First-principles data

crystal  symmetry  system  functional  remark  result  experiment
Ti₃GeO₈  C2/m, No. 12  -  DFT (PBEsol)  -  average nearest-neighbor distance around Ti (CN = 6) 1.954 Å  -
ordered CdS₀.₅Se₀.₅  P4/nmm, No. 129  arsenic at the sulfur position, 1/8 substitution  rVV10  -  substitution energy 2.00 eV  -
Ge₂SiC(112̄0) surface  P3m1, No. 156  3.5-Å-thick slab  PET-OMat-S (machine-learned potential)  -  surface energy 0.52 J/m2  -
kyanite (Al₂SiO₅)  -  neutral aluminum-on-silicon antisite defect (site 1 of 2), 32-atom supercell  HSEsol  -  computed largest energy gap near the Fermi level 6.827 eV; computed E_gap (HOMO-LUMO) 0.279 eV; total spin magnetic moment of the cell 1 Bohr magnetons; maximum local spin moment 0.486 Bohr magnetons  undoped Al2SiO5 (kyanite, P-1): band gap = 9.4 eV (300 K, normal-incidence specular reflectance)
hexagonal Gd₂O₃(0001) surface  P3̄m1, No. 164  5.8-Å-thick slab  LDA+U  doubtful: it includes the strain energy of another functional's geometry  surface energy 1.08 J/m2  -
AlGaO₃  R3m, No. 160  nanosheet, layer number N = 1  PBE0@PBE  -  computed bandgap energy 4.00 eV  AlGaO3 (alloy, R-3c): band gap = 6.45 eV (film, XPS energy-loss onset)
Pb2SeTe  R-3m  (11-20) surface, 4.4 Å film  DFT (PBEsol)  -  electron affinity χ 3.52 eV  -
VHf₃Se₈  -  arsenic at the selenium position (next to 3 Hf) in a sheet, As doping level: 12.5%  DFT (PBE)  doubtful: the cell isn't fully relaxed  average DOS within approximately ±0.4 eV of the Fermi level 0.479 states/eV per atom; spin polarisation near the Fermi level 39.55 %; total spin magnetic moment of the cell 0.774 Bohr magnetons; maximum local spin moment 1.020 Bohr magnetons  -
LiNaSiH₆  F4̄3m, No. 216  neutral vacant hydrogen site, 36-atom supercell  TASK  -  total spin magnetic moment of the cell 1 Bohr magnetons; maximum local spin moment 0.161 Bohr magnetons  -
ReCrW₂O₁₂  I4/mmm, No. 139  -  DFT (PBE)  -  average DOS within approximately ±0.4 eV of the Fermi level 0.245 states/eV per atom; arithmetic mean of the Voigt and Reuss shear moduli 122.2 GPa; VRH Young's modulus 308.4 GPa; ω_max(Γ) of the simulation cell 1004 cm-1; Poisson's ratio νH in the Hill approximation 0.262; longitudinal sound velocity vl (polycrystalline) 7.785 km s⁻¹  -
Cd₂SnSe₂Te  P3m1, No. 156  arsenic at the selenium position (next to 3 Cd and 3 Sn), 1/8 substitution  DFT (PBE)  doubtful: it includes the strain energy of another functional's geometry  substitution energy 1.00 eV  -
wurtzite GaSb  P6₃mc, No. 186  -  PET-OMAD-S (machine-learned potential)  -  V/N 28.5 Å^3/atom  -
bcc Fe  -  -  optB88-vdW  -  average DOS within approximately ±0.4 eV of the Fermi level 0.923 states/eV per atom; spin polarisation near the Fermi level 32.38 %; arithmetic mean of the Voigt and Reuss shear moduli 67.50 GPa; VRH Young's modulus 183.4 GPa; elastic constant C11 297.2 GPa; elastic constant C12 174.9 GPa  shear modulus = 82 GPa (α, 293 K), Young's modulus = 207 GPa (α, bcc, 298 K), C11 = 226 GPa (α, 298 K), C12 = 136 GPa (single crystal, 300 K)
FeOF  Pmn2₁, No. 31  neutral vacant oxygen site, 24-atom supercell  DFT (PBEsol)  -  total spin magnetic moment of the cell 0.084 Bohr magnetons; maximum local spin moment 3.249 Bohr magnetons  -
IrO₂  P4₂/mnm, No. 136  neutral vacant iridium site, 24-atom supercell  DFT (PBEsol)  -  average outward displacement of the defect's nearest neighbors 0.096 Å; maximum host-atom displacement Δr_max 0.135 Å  -
wurtzite SiGe  P63mc  (10-10) surface, 16.9 Å film, hydrogen-capped  DFT (PBEsol)  -  electron affinity χ 3.70 eV  -
InCl(0 0 1) surface  Cmcm, No. 63  6.7-Å-thick slab  DFT (PBE)  -  IP 5.19 eV  -
LuYO₃(112̄0) surface  P3̄m1, No. 164  3.6-Å-thick slab  DFT (PBE)  -  surface energy 1.19 J/m2  -
InGaAlP3  Imm2  -  DFT (PBEsol)  -  V/N 21.9 Å^3/atom  -
HfLa₂BaO₆  P2₁/c, No. 14  -  SevenNet-l3i5+D3(BJ) (machine-learned potential)  without LO-TO splitting  highest optical phonon frequency at Γ 642 cm-1  -
SnO2  Pbca  (010) surface, 9.7 Å film  rigid-ion Morse (force field)  -  surface energy 2.31 J/m2  -
ordered In₀.₇₅Ga₀.₂₅P₀.₅As₀.₅  Pm, No. 6  -  DFT (PBEsol)  -  bulk modulus 62 GPa  -
L10 NiFe  P4/mmm  (110) surface, 8.7 Å film  DFT (PBEsol)  -  magnetic moment per atom 1.68 μB/atom  -
Sn₆Cu₂Au₃Co  P3̄m1, No. 164  -  DFT (PBEsol)  -  a 4.166 Å; lattice parameter c 15.93 Å; ρ 10.33 g/cc; average nearest-neighbor distance 2.633 Å; shortest interatomic distance 2.419 Å  -